Computed values

- Li3PO4 (Pnma): LDA formation enthalpy -2.66 eV per atom; vs lab value: Li3PO4 (phase not stated): formation enthalpy = -2095.8 kJ/mol (298.15 K)
- hafnium tetrachloride (P2/c, #13), +6.75% shear strain between [010] and [001]: PBE+D3(BJ) elastic strain energy 4.488 meV/atom, τ_shear 0.807 GPa
- ZrVSiGe (Pmm2, #25), at 2.5 GPa: PBEsol a 3.600 Å, cell length b 7.279 Å, lattice parameter c 4.799 Å, crystal density 6.413 g/cm^3, average distance from each atom to its closest neighbor 2.549 Å, minimum first-shell distance around Ge 2.499 Å
- gold: PBEsol electronic density of states near the Fermi level (within about 0.2 eV) 0.283 states/eV per atom, mean Fermi speed 13.39 10⁵ m/s, m.p. 1078 K; vs lab value: melting point = 1337 K (CRC Handbook value)
- Pb2HfTiO6 (P4/mmm), at 5 GPa: PBE calculated VBM–CBM gap 1.63 eV
- gallium(III) sulfide (R-3c, #167): HSEsol calculated VBM–CBM gap 1.15 eV; vs lab value: Ga2S3 (Cc): band gap = 2.8 eV
- TaNbO4 (P21/c), +3.6% biaxial strain in the (100) plane, other dimensions held: r2SCAN calculated VBM–CBM gap 0.00 eV
- WTi3Si2Ge2 (Pm, #6): r2SCAN cell volume per atom 15.4 Å³ per atom